Relaxed structures from a DFT study of Fe on Mo's site in MoSe2 (P63/mmc)

They can include metastable forms and reference structures, such as a clean host or a free molecule. Learned potentials proposed many of the starting structures, and made any amorphous part.

A periodic cell (FeMo17Se36, charge -1, net moment 3 μB), relaxed in HSE06 with forces of up to 0.16 eV/Å left:
54
Lattice="9.916 0 0 4.958 8.5875 0 0 0 13.0926" pbc="T T T"
Se 4.98 0.945 1.607
Se 6.604 3.829 1.638
Se 4.963 6.661 1.634
Se 8.281 6.696 1.616
Se 11.565 6.706 1.607
Se 1.666 0.915 1.658
Se 8.323 0.985 1.7
Se 3.267 3.801 1.654
Se 9.889 3.861 1.653
Mo 3.342 1.862 3.268
Mo 6.568 1.929 3.272
Fe 9.913 1.878 3.269
Mo 4.941 4.76 3.27
Mo 8.23 4.827 3.27
Mo 11.541 4.833 3.271
Mo 6.636 7.571 3.27
Mo 9.93 7.645 3.27
Mo 13.216 7.58 3.267
Se 8.323 0.985 4.839
Se 1.662 0.914 4.876
Se 4.976 0.944 4.934
Se 3.267 3.8 4.885
Se 6.604 3.83 4.903
Se 9.892 3.863 4.891
Se 4.961 6.662 4.904
Se 8.282 6.694 4.924
Se 11.568 6.709 4.931
Se 3.305 1.909 8.178
Se 6.613 1.91 8.179
Se 9.917 1.911 8.178
Se 4.957 4.771 8.178
Se 8.264 4.772 8.178
Se 11.568 4.772 8.177
Se 6.61 7.634 8.179
Se 9.917 7.636 8.181
Se 13.223 7.636 8.179
Mo 1.657 0.958 9.816
Mo 4.962 0.96 9.816
Mo 8.27 0.96 9.816
Mo 3.307 3.82 9.816
Mo 6.614 3.821 9.816
Mo 9.92 3.822 9.816
Mo 4.962 6.683 9.816
Mo 8.267 6.683 9.816
Mo 11.574 6.683 9.816
Se 3.305 1.908 11.455
Se 6.613 1.909 11.453
Se 9.918 1.91 11.454
Se 4.957 4.77 11.454
Se 8.263 4.771 11.454
Se 11.568 4.771 11.454
Se 6.611 7.634 11.453
Se 9.918 7.634 11.452
Se 13.223 7.635 11.453

A periodic cell (FeMo17Se36, charge +2), relaxed in DD-RSH-CAM with forces of up to 0.12 eV/Å left:
54
Lattice="9.916 0 0 4.958 8.5875 0 0 0 13.0926" pbc="T T T"
Se 4.967 0.961 1.642
Se 3.318 3.818 1.627
Se 6.629 3.831 1.626
Se 4.981 6.687 1.625
Se 8.29 6.695 1.597
Se 11.578 6.683 1.636
Se 1.597 0.98 1.704
Se 8.355 1.004 1.725
Se 9.912 3.765 1.694
Mo 3.318 1.921 3.278
Mo 6.596 1.93 3.277
Fe 9.931 1.927 3.274
Mo 4.963 4.773 3.273
Mo 8.251 4.818 3.274
Mo 11.587 4.776 3.268
Mo 6.647 7.593 3.271
Mo 9.917 7.634 3.273
Mo 13.23 7.603 3.272
Se 1.592 0.98 4.846
Se 8.353 1 4.826
Se 9.915 3.766 4.845
Se 4.965 0.962 4.908
Se 3.312 3.826 4.918
Se 6.63 3.834 4.922
Se 4.98 6.686 4.921
Se 8.289 6.695 4.95
Se 11.577 6.683 4.909
Se 3.319 1.911 8.185
Se 6.623 1.91 8.185
Se 9.931 1.914 8.187
Se 4.97 4.777 8.189
Se 8.279 4.776 8.183
Se 11.581 4.776 8.182
Se 6.625 7.641 8.185
Se 9.929 7.641 8.186
Se 13.235 7.64 8.184
Mo 1.671 0.965 9.82
Mo 4.975 0.966 9.82
Mo 8.282 0.967 9.818
Mo 3.321 3.827 9.818
Mo 6.632 3.826 9.816
Mo 9.933 3.829 9.816
Mo 4.975 6.695 9.82
Mo 8.281 6.691 9.818
Mo 11.586 6.69 9.816
Se 9.928 1.918 11.449
Se 4.97 4.778 11.447
Se 9.93 7.64 11.45
Se 3.316 1.916 11.454
Se 6.624 1.916 11.453
Se 8.277 4.779 11.45
Se 11.578 4.781 11.451
Se 6.623 7.644 11.453
Se 13.23 7.644 11.451

A periodic cell (FeMo17Se36, charge +2, net moment 2 μB), relaxed in DD-RSH-CAM:
54
Lattice="9.916 0 0 4.958 8.5875 0 0 0 13.0926" pbc="T T T"
Se 1.689 0.916 1.641
Se 4.976 0.945 1.61
Se 3.296 3.811 1.648
Se 6.622 3.826 1.64
Se 9.908 3.881 1.629
Se 4.971 6.671 1.638
Se 8.291 6.697 1.609
Se 11.57 6.702 1.61
Se 8.299 0.967 1.678
Mo 3.35 1.883 3.273
Mo 6.577 1.909 3.272
Fe 9.949 1.937 3.273
Mo 4.958 4.765 3.273
Mo 8.256 4.835 3.274
Mo 11.57 4.826 3.272
Mo 6.659 7.587 3.272
Mo 9.932 7.646 3.273
Mo 13.206 7.593 3.274
Se 1.688 0.919 4.906
Se 4.975 0.947 4.936
Se 8.297 0.968 4.869
Se 3.294 3.814 4.898
Se 6.62 3.828 4.906
Se 9.907 3.884 4.916
Se 4.971 6.674 4.908
Se 8.29 6.699 4.937
Se 11.568 6.703 4.936
Se 3.317 1.915 8.187
Se 6.623 1.915 8.187
Se 9.929 1.916 8.188
Se 4.969 4.778 8.187
Se 8.275 4.778 8.186
Se 11.58 4.778 8.186
Se 6.622 7.64 8.186
Se 9.928 7.641 8.189
Se 13.234 7.641 8.187
Mo 1.67 0.965 9.819
Mo 4.975 0.967 9.819
Mo 8.283 0.967 9.818
Mo 3.322 3.828 9.818
Mo 6.628 3.828 9.818
Mo 9.933 3.83 9.818
Mo 4.976 6.691 9.819
Mo 8.28 6.69 9.818
Mo 11.586 6.691 9.818
Se 6.624 1.915 11.45
Se 9.929 1.916 11.449
Se 4.97 4.777 11.45
Se 11.58 4.777 11.45
Se 9.928 7.639 11.448
Se 13.234 7.641 11.45
Se 3.317 1.914 11.451
Se 8.275 4.777 11.45
Se 6.623 7.639 11.45

A periodic cell (FeMo17Se36, charge +1, net moment 1 μB), relaxed in DD-RSH-CAM with forces of up to 0.15 eV/Å left:
54
Lattice="9.916 0 0 4.958 8.5875 0 0 0 13.0926" pbc="T T T"
Se 1.663 0.911 1.645
Se 4.96 0.942 1.609
Se 3.281 3.802 1.649
Se 6.614 3.816 1.641
Se 9.899 3.887 1.62
Se 4.958 6.657 1.635
Se 8.277 6.695 1.61
Se 11.555 6.698 1.609
Se 8.293 0.954 1.681
Mo 3.337 1.875 3.275
Mo 6.566 1.898 3.273
Fe 9.936 1.97 3.275
Mo 4.948 4.75 3.274
Mo 8.248 4.829 3.274
Mo 11.557 4.823 3.273
Mo 6.639 7.572 3.273
Mo 9.92 7.644 3.274
Mo 13.197 7.576 3.274
Se 1.665 0.912 4.904
Se 4.962 0.941 4.939
Se 8.293 0.952 4.866
Se 3.281 3.803 4.899
Se 6.614 3.815 4.907
Se 9.899 3.888 4.928
Se 4.959 6.656 4.912
Se 8.277 6.695 4.937
Se 11.555 6.696 4.938
Se 3.305 1.907 8.184
Se 6.612 1.905 8.184
Se 9.916 1.908 8.186
Se 4.957 4.769 8.185
Se 8.262 4.77 8.185
Se 11.569 4.77 8.185
Se 6.609 7.631 8.184
Se 9.916 7.633 8.187
Se 13.223 7.634 8.183
Mo 1.656 0.957 9.82
Mo 4.963 0.958 9.82
Mo 8.268 0.957 9.82
Mo 3.309 3.819 9.82
Mo 6.614 3.818 9.82
Mo 9.92 3.821 9.82
Mo 4.962 6.683 9.821
Mo 8.266 6.682 9.82
Mo 11.574 6.683 9.82
Se 3.304 1.907 11.456
Se 6.613 1.907 11.457
Se 9.916 1.908 11.454
Se 4.957 4.769 11.456
Se 8.261 4.771 11.455
Se 11.569 4.771 11.455
Se 6.61 7.632 11.456
Se 9.916 7.632 11.454
Se 13.221 7.634 11.457

A periodic cell (FeMo17Se36, net moment 2 μB), relaxed in DD-RSH-CAM with forces of up to 0.11 eV/Å left:
54
Lattice="9.916 0 0 4.958 8.5875 0 0 0 13.0926" pbc="T T T"
Se 1.67 0.906 1.641
Se 4.965 0.941 1.604
Se 6.615 3.814 1.646
Se 9.897 3.907 1.625
Se 4.96 6.645 1.623
Se 8.27 6.706 1.6
Se 11.558 6.709 1.599
Se 8.319 0.966 1.704
Se 3.269 3.797 1.656
Mo 3.344 1.858 3.269
Mo 6.566 1.9 3.272
Fe 9.986 1.979 3.27
Mo 4.945 4.753 3.27
Mo 11.545 4.849 3.27
Mo 8.239 4.86 3.27
Mo 6.616 7.541 3.27
Mo 9.918 7.647 3.27
Mo 13.222 7.561 3.265
Se 8.318 0.968 4.837
Se 1.669 0.904 4.896
Se 4.964 0.939 4.937
Se 3.269 3.797 4.883
Se 6.615 3.816 4.895
Se 9.899 3.909 4.915
Se 4.957 6.646 4.913
Se 8.272 6.704 4.939
Se 11.563 6.712 4.938
Se 3.304 1.907 8.179
Se 6.612 1.907 8.178
Se 9.915 1.909 8.18
Se 4.955 4.768 8.179
Se 8.261 4.77 8.181
Se 11.567 4.77 8.179
Se 6.607 7.631 8.181
Se 9.915 7.634 8.182
Se 13.222 7.634 8.179
Mo 1.656 0.957 9.816
Mo 4.962 0.959 9.816
Mo 8.268 0.958 9.816
Mo 3.307 3.818 9.816
Mo 6.613 3.818 9.816
Mo 9.919 3.821 9.817
Mo 4.96 6.68 9.817
Mo 8.266 6.682 9.816
Mo 11.573 6.682 9.816
Se 3.304 1.907 11.454
Se 6.612 1.906 11.454
Se 9.916 1.908 11.452
Se 4.955 4.767 11.453
Se 8.261 4.769 11.452
Se 11.568 4.77 11.453
Se 6.608 7.631 11.452
Se 9.917 7.633 11.451
Se 13.221 7.634 11.454

A periodic cell (FeMo17Se36, net moment 2 μB), relaxed in DD-RSH-CAM:
54
Lattice="9.916 0 0 4.958 8.5875 0 0 0 13.0926" pbc="T T T"
Se 1.69 0.921 1.622
Se 4.968 0.948 1.617
Se 8.251 0.942 1.627
Se 3.287 3.808 1.645
Se 6.617 3.815 1.642
Se 9.906 3.88 1.619
Se 4.959 6.68 1.64
Se 8.278 6.693 1.61
Se 11.563 6.694 1.615
Mo 3.344 1.874 3.268
Mo 6.571 1.889 3.271
Fe 9.931 1.929 3.27
Mo 4.949 4.762 3.269
Mo 8.257 4.826 3.27
Mo 11.558 4.825 3.271
Mo 6.652 7.599 3.269
Mo 9.921 7.639 3.269
Mo 13.186 7.605 3.268
Se 1.688 0.92 4.916
Se 4.965 0.946 4.923
Se 8.249 0.944 4.912
Se 3.288 3.807 4.894
Se 6.616 3.816 4.899
Se 9.907 3.881 4.921
Se 4.958 6.681 4.898
Se 8.278 6.691 4.929
Se 11.566 6.696 4.923
Se 3.305 1.908 8.179
Se 6.611 1.907 8.179
Se 9.917 1.909 8.18
Se 4.957 4.77 8.18
Se 8.263 4.771 8.179
Se 11.568 4.771 8.179
Se 6.609 7.633 8.18
Se 9.916 7.634 8.181
Se 13.222 7.634 8.179
Mo 1.657 0.957 9.816
Mo 4.962 0.959 9.816
Mo 8.268 0.958 9.816
Mo 3.308 3.819 9.816
Mo 6.614 3.82 9.815
Mo 9.92 3.822 9.816
Mo 4.962 6.683 9.817
Mo 8.266 6.683 9.816
Mo 11.574 6.683 9.816
Se 3.305 1.908 11.454
Se 6.612 1.908 11.453
Se 9.917 1.909 11.452
Se 4.957 4.769 11.452
Se 8.262 4.77 11.452
Se 11.569 4.771 11.453
Se 6.61 7.633 11.453
Se 9.916 7.633 11.451
Se 13.221 7.634 11.454

A periodic cell (FeMo17Se36, charge -1, net moment 3 μB), relaxed in DD-RSH-CAM with forces of up to 0.12 eV/Å left:
54
Lattice="9.916 0 0 4.958 8.5875 0 0 0 13.0926" pbc="T T T"
Se 1.718 0.952 1.621
Se 4.965 1 1.615
Se 8.225 1.015 1.647
Se 6.562 3.887 1.634
Se 9.875 3.916 1.639
Se 8.268 6.719 1.609
Se 11.536 6.749 1.618
Se 3.246 3.86 1.663
Se 4.933 6.758 1.662
Mo 3.35 1.908 3.277
Fe 9.949 1.933 3.27
Mo 6.536 1.991 3.276
Mo 4.917 4.825 3.276
Mo 8.176 4.858 3.276
Mo 11.516 4.893 3.278
Mo 6.673 7.638 3.276
Mo 9.901 7.681 3.276
Mo 13.145 7.673 3.276
Se 1.716 0.952 4.928
Se 4.967 0.999 4.938
Se 8.23 1.016 4.903
Se 3.248 3.86 4.891
Se 6.563 3.885 4.918
Se 9.876 3.91 4.911
Se 8.267 6.719 4.943
Se 11.537 6.75 4.935
Se 4.934 6.758 4.89
Se 3.304 1.895 8.183
Se 6.61 1.897 8.184
Se 9.915 1.895 8.183
Se 4.953 4.76 8.184
Se 8.261 4.757 8.183
Se 11.565 4.758 8.182
Se 6.608 7.62 8.184
Se 9.915 7.622 8.186
Se 13.219 7.623 8.183
Mo 1.656 0.944 9.822
Mo 4.961 0.948 9.823
Mo 8.266 0.946 9.822
Mo 3.305 3.807 9.822
Mo 6.611 3.808 9.822
Mo 9.918 3.808 9.822
Mo 4.958 6.671 9.822
Mo 8.264 6.668 9.822
Mo 11.573 6.67 9.822
Se 3.304 1.895 11.461
Se 6.611 1.896 11.461
Se 9.916 1.895 11.461
Se 4.953 4.759 11.46
Se 8.261 4.756 11.46
Se 11.566 4.757 11.461
Se 6.609 7.62 11.46
Se 9.915 7.62 11.458
Se 13.219 7.622 11.461

A periodic cell (FeMo17Se36, charge -2, net moment 4 μB), relaxed in DD-RSH-CAM with forces of up to 0.18 eV/Å left:
54
Lattice="9.916 0 0 4.958 8.5875 0 0 0 13.0926" pbc="T T T"
Se 1.691 0.916 1.635
Se 4.978 0.948 1.607
Se 8.261 0.953 1.635
Se 6.61 3.822 1.643
Se 9.904 3.876 1.637
Se 4.96 6.676 1.643
Se 8.279 6.693 1.622
Se 11.57 6.707 1.606
Se 3.274 3.802 1.659
Mo 3.361 1.855 3.27
Mo 6.557 1.912 3.269
Fe 9.908 1.896 3.271
Mo 4.946 4.765 3.27
Mo 8.241 4.827 3.27
Mo 11.547 4.851 3.27
Mo 6.643 7.584 3.27
Mo 9.931 7.643 3.27
Mo 13.199 7.582 3.271
Se 1.692 0.916 4.904
Se 4.98 0.947 4.933
Se 8.262 0.95 4.906
Se 3.274 3.802 4.881
Se 6.61 3.822 4.895
Se 9.904 3.874 4.904
Se 4.96 6.675 4.898
Se 8.28 6.692 4.918
Se 11.57 6.706 4.934
Se 3.305 1.909 8.174
Se 6.613 1.909 8.175
Se 9.917 1.91 8.176
Se 4.957 4.771 8.176
Se 8.264 4.771 8.174
Se 11.568 4.771 8.173
Se 6.61 7.634 8.175
Se 9.917 7.636 8.178
Se 13.223 7.636 8.174
Mo 1.658 0.957 9.815
Mo 4.963 0.961 9.816
Mo 8.267 0.958 9.816
Mo 3.307 3.819 9.816
Mo 6.615 3.82 9.816
Mo 9.92 3.823 9.817
Mo 4.961 6.683 9.816
Mo 8.266 6.682 9.816
Mo 11.575 6.683 9.816
Se 3.304 1.907 11.458
Se 6.614 1.908 11.458
Se 9.917 1.909 11.456
Se 4.957 4.769 11.456
Se 8.263 4.771 11.457
Se 11.569 4.771 11.457
Se 6.611 7.635 11.457
Se 9.918 7.634 11.454
Se 13.223 7.636 11.457

A periodic cell (FeMo17Se36, charge -3, net moment 5 μB), relaxed in DD-RSH-CAM with forces of up to 0.15 eV/Å left:
54
Lattice="9.916 0 0 4.958 8.5875 0 0 0 13.0926" pbc="T T T"
Se 1.671 0.939 1.642
Se 4.964 0.946 1.599
Se 8.251 0.953 1.643
Se 6.617 3.822 1.644
Se 9.915 3.852 1.634
Se 4.963 6.684 1.649
Se 8.279 6.691 1.625
Se 11.566 6.699 1.604
Se 3.292 3.811 1.652
Mo 3.366 1.883 3.271
Mo 6.542 1.904 3.268
Fe 9.905 1.893 3.27
Mo 4.953 4.768 3.27
Mo 8.25 4.818 3.268
Mo 11.575 4.841 3.268
Mo 6.647 7.592 3.272
Mo 9.922 7.639 3.27
Mo 13.186 7.585 3.272
Se 1.678 0.936 4.904
Se 4.967 0.946 4.94
Se 8.251 0.95 4.898
Se 3.291 3.813 4.887
Se 6.618 3.822 4.891
Se 9.914 3.844 4.899
Se 4.962 6.682 4.896
Se 8.281 6.687 4.915
Se 11.564 6.696 4.936
Se 3.304 1.908 8.171
Se 6.614 1.906 8.171
Se 9.917 1.911 8.174
Se 4.958 4.772 8.175
Se 8.265 4.77 8.172
Se 11.567 4.77 8.171
Se 6.61 7.634 8.171
Se 9.916 7.636 8.177
Se 13.222 7.638 8.169
Mo 1.661 0.955 9.814
Mo 4.963 0.963 9.817
Mo 8.266 0.957 9.816
Mo 3.306 3.819 9.816
Mo 6.617 3.818 9.816
Mo 9.92 3.826 9.818
Mo 4.961 6.687 9.816
Mo 8.263 6.681 9.816
Mo 11.578 6.681 9.815
Se 3.303 1.907 11.461
Se 6.615 1.906 11.462
Se 9.918 1.908 11.457
Se 4.959 4.771 11.457
Se 8.263 4.77 11.46
Se 11.569 4.771 11.461
Se 6.611 7.636 11.46
Se 9.918 7.633 11.455
Se 13.221 7.638 11.46

A periodic cell (FeMo17Se36, charge -4), relaxed in DD-RSH-CAM with forces of up to 0.23 eV/Å left:
54
Lattice="9.916 0 0 4.958 8.5875 0 0 0 13.0926" pbc="T T T"
Se 1.756 0.933 1.58
Se 4.98 0.951 1.597
Se 8.194 0.964 1.604
Se 11.556 6.695 1.623
Se 3.262 3.841 1.691
Se 6.621 3.866 1.671
Se 4.96 6.703 1.661
Se 8.296 6.679 1.653
Se 9.899 3.76 1.805
Fe 9.955 1.551 3.11
Mo 3.398 1.889 3.274
Mo 6.508 1.946 3.276
Mo 4.95 4.8 3.294
Mo 8.231 4.853 3.341
Mo 11.558 4.89 3.337
Mo 6.66 7.628 3.267
Mo 13.177 7.613 3.275
Mo 9.936 7.656 3.296
Se 8.285 1.054 4.84
Se 1.672 1.001 4.859
Se 3.283 3.822 4.908
Se 6.593 3.847 4.93
Se 4.963 6.724 4.905
Se 8.265 6.747 4.947
Se 4.974 0.96 4.969
Se 9.905 3.922 4.986
Se 11.582 6.753 4.976
Se 3.306 1.918 8.176
Se 6.616 1.916 8.173
Se 9.915 1.917 8.177
Se 4.959 4.784 8.167
Se 8.268 4.776 8.16
Se 11.558 4.775 8.16
Se 6.611 7.636 8.176
Se 9.918 7.641 8.178
Se 13.221 7.645 8.174
Mo 1.66 0.964 9.82
Mo 4.966 0.974 9.821
Mo 8.262 0.969 9.823
Mo 3.301 3.835 9.817
Mo 6.617 3.826 9.816
Mo 9.913 3.835 9.819
Mo 4.96 6.688 9.819
Mo 8.266 6.676 9.819
Mo 11.573 6.674 9.818
Se 3.307 1.923 11.46
Se 6.615 1.921 11.468
Se 9.918 1.916 11.465
Se 4.958 4.777 11.463
Se 8.261 4.773 11.473
Se 11.561 4.773 11.473
Se 6.613 7.638 11.461
Se 9.918 7.638 11.459
Se 13.219 7.641 11.464

A periodic cell (FeMo17Se36, charge -4, net moment 6 μB), relaxed in DD-RSH-CAM with forces of up to 0.22 eV/Å left:
54
Lattice="9.916 0 0 4.958 8.5875 0 0 0 13.0926" pbc="T T T"
Se 4.965 0.965 1.603
Se 6.618 3.844 1.649
Se 9.916 3.874 1.649
Se 8.281 6.706 1.63
Se 11.567 6.722 1.605
Se 1.662 0.953 1.658
Se 8.259 0.974 1.665
Se 3.289 3.826 1.659
Se 4.961 6.702 1.655
Mo 3.365 1.897 3.274
Mo 6.534 1.927 3.274
Fe 9.915 1.948 3.285
Mo 4.955 4.788 3.276
Mo 8.256 4.839 3.276
Mo 11.571 4.872 3.276
Mo 6.653 7.598 3.28
Mo 13.18 7.594 3.28
Mo 9.925 7.657 3.276
Se 1.675 0.952 4.899
Se 4.964 0.968 4.946
Se 8.25 0.975 4.894
Se 3.288 3.829 4.889
Se 6.619 3.846 4.898
Se 9.919 3.881 4.918
Se 4.96 6.694 4.906
Se 8.284 6.702 4.924
Se 11.564 6.718 4.95
Se 3.303 1.917 8.186
Se 6.634 1.913 8.169
Se 9.92 1.912 8.182
Se 8.263 4.742 8.16
Se 4.965 4.769 8.184
Se 11.559 4.77 8.187
Se 6.611 7.635 8.189
Se 9.894 7.646 8.214
Se 13.22 7.635 8.187
Mo 1.651 0.972 9.823
Mo 4.999 1.022 9.826
Mo 8.275 0.968 9.825
Mo 3.313 3.833 9.825
Mo 6.625 3.81 9.826
Mo 9.904 3.817 9.828
Mo 8.241 6.602 9.825
Mo 4.959 6.671 9.824
Mo 11.571 6.677 9.824
Se 9.896 7.644 11.436
Se 3.301 1.917 11.464
Se 6.637 1.912 11.483
Se 9.921 1.908 11.468
Se 8.26 4.743 11.493
Se 4.965 4.768 11.465
Se 11.562 4.771 11.463
Se 6.611 7.638 11.46
Se 13.22 7.635 11.461

A periodic cell (FeMo17Se36, charge -4, net moment 2 μB), relaxed in DD-RSH-CAM with forces of up to 0.18 eV/Å left:
54
Lattice="9.916 0 0 4.958 8.5875 0 0 0 13.0926" pbc="T T T"
Se 1.694 0.919 1.649
Se 4.987 0.929 1.566
Se 6.606 3.83 1.644
Se 9.908 3.88 1.631
Se 8.293 6.685 1.615
Se 11.557 6.717 1.575
Se 8.253 0.953 1.657
Se 3.266 3.797 1.669
Se 4.966 6.681 1.651
Mo 3.415 1.835 3.269
Mo 6.525 1.905 3.271
Fe 9.827 1.912 3.268
Mo 4.946 4.765 3.269
Mo 8.248 4.826 3.268
Mo 11.55 4.892 3.27
Mo 6.679 7.572 3.272
Mo 9.937 7.646 3.27
Mo 13.166 7.576 3.268
Se 1.693 0.914 4.891
Se 8.253 0.957 4.88
Se 3.266 3.797 4.87
Se 6.607 3.831 4.893
Se 9.909 3.877 4.907
Se 4.963 6.68 4.89
Se 8.295 6.681 4.924
Se 4.984 0.927 4.974
Se 11.56 6.719 4.964
Se 4.92 4.791 8.134
Se 11.59 4.79 8.149
Se 3.311 1.914 8.18
Se 6.622 1.914 8.186
Se 9.931 1.901 8.177
Se 8.264 4.732 8.212
Se 6.612 7.622 8.179
Se 9.915 7.633 8.183
Se 13.227 7.638 8.174
Mo 8.289 0.937 9.816
Mo 1.671 0.952 9.816
Mo 4.959 0.963 9.817
Mo 3.307 3.839 9.816
Mo 10.019 3.821 9.818
Mo 6.499 3.856 9.816
Mo 4.949 6.671 9.816
Mo 8.265 6.678 9.816
Mo 11.584 6.683 9.816
Se 6.622 1.914 11.448
Se 8.261 4.732 11.42
Se 9.915 7.63 11.45
Se 3.309 1.914 11.454
Se 9.932 1.898 11.457
Se 4.92 4.79 11.498
Se 11.592 4.79 11.483
Se 6.612 7.622 11.452
Se 13.227 7.637 11.457

A periodic cell (FeMo17Se36, charge -4, net moment 6 μB), relaxed in DD-RSH-CAM with forces of up to 0.14 eV/Å left:
54
Lattice="9.916 0 0 4.958 8.5875 0 0 0 13.0926" pbc="T T T"
Se 1.68 0.932 1.64
Se 4.968 0.948 1.601
Se 8.238 0.947 1.634
Se 6.617 3.825 1.644
Se 9.918 3.855 1.632
Se 4.962 6.685 1.649
Se 8.282 6.683 1.627
Se 11.567 6.705 1.601
Se 3.289 3.808 1.655
Mo 3.368 1.872 3.27
Mo 6.542 1.905 3.268
Fe 9.892 1.903 3.27
Mo 4.955 4.77 3.269
Mo 8.254 4.812 3.269
Mo 11.568 4.853 3.268
Mo 6.651 7.591 3.271
Mo 9.928 7.64 3.269
Mo 13.182 7.588 3.271
Se 1.683 0.931 4.902
Se 4.97 0.947 4.938
Se 8.238 0.945 4.905
Se 3.288 3.809 4.883
Se 6.617 3.825 4.892
Se 9.918 3.852 4.905
Se 4.962 6.683 4.893
Se 8.283 6.682 4.913
Se 11.566 6.701 4.938
Se 4.921 4.793 8.137
Se 3.31 1.915 8.183
Se 6.62 1.913 8.186
Se 9.928 1.9 8.179
Se 8.262 4.732 8.211
Se 11.589 4.792 8.15
Se 6.611 7.623 8.181
Se 9.912 7.634 8.182
Se 13.225 7.635 8.173
Mo 8.285 0.936 9.816
Mo 1.669 0.951 9.816
Mo 4.959 0.96 9.818
Mo 3.307 3.846 9.816
Mo 10.014 3.824 9.817
Mo 6.504 3.855 9.816
Mo 4.949 6.669 9.816
Mo 8.264 6.677 9.816
Mo 11.581 6.683 9.815
Se 6.621 1.913 11.448
Se 8.261 4.732 11.421
Se 3.309 1.915 11.451
Se 9.928 1.898 11.454
Se 4.921 4.792 11.496
Se 11.59 4.792 11.482
Se 6.611 7.623 11.452
Se 9.913 7.631 11.45
Se 13.225 7.634 11.458

A periodic cell (FeMo17Se36), relaxed in DD-RSH-CAM with forces of up to 0.18 eV/Å left:
54
Lattice="9.916 0 0 4.958 8.5875 0 0 0 13.0926" pbc="T T T"
Se 4.949 0.955 1.634
Se 3.288 3.796 1.643
Se 6.636 3.796 1.642
Se 4.958 6.617 1.609
Se 8.263 6.697 1.62
Se 11.567 6.703 1.621
Se 9.913 3.851 1.663
Se 1.509 0.977 1.755
Se 8.415 0.993 1.764
Mo 3.307 1.903 3.274
Mo 6.587 1.904 3.274
Fe 9.924 2.123 3.274
Mo 4.96 4.742 3.274
Mo 8.287 4.808 3.274
Mo 11.544 4.798 3.274
Mo 6.569 7.517 3.274
Mo 13.257 7.527 3.273
Mo 9.911 7.646 3.274
Se 1.51 0.976 4.793
Se 8.415 0.991 4.783
Se 4.949 0.954 4.914
Se 3.288 3.795 4.906
Se 6.636 3.795 4.906
Se 9.914 3.852 4.885
Se 4.957 6.617 4.938
Se 8.264 6.697 4.928
Se 11.569 6.703 4.925
Se 3.303 1.903 8.181
Se 6.612 1.902 8.181
Se 9.916 1.905 8.184
Se 4.958 4.763 8.186
Se 8.263 4.767 8.184
Se 11.568 4.768 8.183
Se 6.61 7.631 8.184
Se 9.916 7.633 8.185
Se 13.223 7.631 8.183
Mo 1.655 0.956 9.821
Mo 4.962 0.957 9.82
Mo 8.269 0.955 9.82
Mo 3.308 3.814 9.82
Mo 6.616 3.813 9.82
Mo 9.92 3.817 9.82
Mo 4.963 6.678 9.82
Mo 8.267 6.681 9.82
Mo 11.574 6.68 9.82
Se 3.304 1.904 11.459
Se 6.612 1.902 11.459
Se 9.916 1.905 11.457
Se 4.958 4.763 11.455
Se 8.263 4.767 11.456
Se 11.568 4.768 11.456
Se 6.61 7.631 11.457
Se 9.918 7.632 11.455
Se 13.223 7.63 11.458

A periodic cell (FeMo17Se36, net moment 2 μB), relaxed in DD-RSH-CAM with forces of up to 0.16 eV/Å left:
54
Lattice="9.916 0 0 4.958 8.5875 0 0 0 13.0926" pbc="T T T"
Se 4.962 0.938 1.605
Se 9.902 3.932 1.616
Se 4.961 6.625 1.621
Se 8.262 6.714 1.604
Se 11.562 6.713 1.603
Se 1.65 0.908 1.655
Se 8.313 0.942 1.695
Se 3.269 3.791 1.656
Se 6.628 3.804 1.654
Mo 3.337 1.853 3.273
Mo 6.571 1.88 3.276
Fe 9.939 2.015 3.275
Mo 4.946 4.74 3.274
Mo 8.255 4.864 3.274
Mo 11.548 4.851 3.274
Mo 6.598 7.538 3.276
Mo 13.233 7.549 3.269
Mo 9.913 7.651 3.274
Se 1.648 0.903 4.891
Se 4.96 0.936 4.943
Se 8.309 0.945 4.855
Se 3.268 3.79 4.891
Se 6.628 3.806 4.896
Se 9.903 3.933 4.931
Se 4.957 6.626 4.924
Se 8.265 6.711 4.944
Se 11.568 6.717 4.942
Se 3.304 1.906 8.183
Se 6.612 1.905 8.183
Se 9.916 1.91 8.183
Se 4.957 4.765 8.183
Se 8.261 4.77 8.184
Se 11.569 4.77 8.183
Se 6.608 7.631 8.184
Se 9.916 7.633 8.186
Se 13.223 7.633 8.184
Mo 1.655 0.957 9.82
Mo 4.962 0.957 9.82
Mo 8.27 0.958 9.82
Mo 3.308 3.817 9.82
Mo 6.614 3.817 9.82
Mo 9.919 3.821 9.821
Mo 4.962 6.679 9.821
Mo 8.265 6.681 9.82
Mo 11.574 6.681 9.82
Se 3.304 1.905 11.458
Se 6.613 1.905 11.458
Se 9.916 1.909 11.457
Se 4.957 4.765 11.457
Se 8.261 4.77 11.457
Se 11.569 4.77 11.457
Se 6.609 7.631 11.456
Se 9.917 7.632 11.455
Se 13.223 7.632 11.457
